Computed values

At the GGA-PBE level, GeSiO4 (space group C2221) shows a lattice constant a of 7.164 Å, a lattice constant b of 7.171 Å, a lattice constant c of 7.111 Å and a density of 2.995 g/cm³. According to GGA-PBE, GeSc2Te4 (space group I-4m2) has a lattice constant a of 5.916 Å, a lattice constant c of 11.75 Å, a density of 5.434 g/cm³ and a mean distance to the nearest neighbour of 2.916 Å. According to GGA-PBEsol, ScPb2SbO6 (space group P4/mmm) (-2% uniaxial strain along [110]) has a lattice constant a of 5.678 Å, a lattice constant c of 4.089 Å, a density of 8.531 g/cm³, a mean distance to the nearest neighbour of 2.150 Å, a shortest distance from Sc to its first shell of neighbours of 2.037 Å and a longest distance from Sc to its first shell of neighbours of 2.106 Å. According to GGA-PBEsol, Zn2TiSnO6 (space group R3) (+0.5% uniaxial strain parallel to [0001]) has a lattice constant a of 5.183 Å, a lattice constant c of 13.89 Å, a density of 6.064 g/cm³, a mean distance to the nearest neighbour of 1.954 Å, a shortest distance from Zn to its first shell of neighbours of 1.966 Å and a longest distance from Zn to its first shell of neighbours of 2.237 Å. At the r²SCAN level, Hf2Ti3N5 (space group C2/m) (+0.75% uniaxial strain along [001]) shows a lattice constant a of 10.24 Å, a lattice constant b of 3.087 Å, a lattice constant c of 7.605 Å, a density of 9.046 g/cm³, a mean distance to the nearest neighbour of 2.122 Å and a shortest distance from Hf to its first shell of neighbours of 2.142 Å. At the GGA-PBE level, RbVCl3 (space group P6_3/mmc) shows a lattice constant a of 7.148 Å, a lattice constant c of 6.243 Å, a density of 2.918 g/cm³ and a mean distance to the nearest neighbour of 2.708 Å. Measurements on RbVCl3 (P63/mmc) find a = 7.051, c = 5.985 Å (diffraction). According to PBE+U, Ca3CoGe5O14 (space group P321) has a lattice constant a of 8.129 Å and a lattice constant c of 5.119 Å. According to GGA-PBEsol, CoAgCuPd (space group P3m1) (biaxial ε∥ = +1.6%, (0001) plane) has a lattice constant a of 4.891 Å, a lattice constant c of 8.724 Å, a density of 9.281 g/cm³, a mean distance to the nearest neighbour of 2.515 Å, a shortest distance from Co to its first shell of neighbours of 2.431 Å and a longest distance from Co to its first shell of neighbours of 2.682 Å.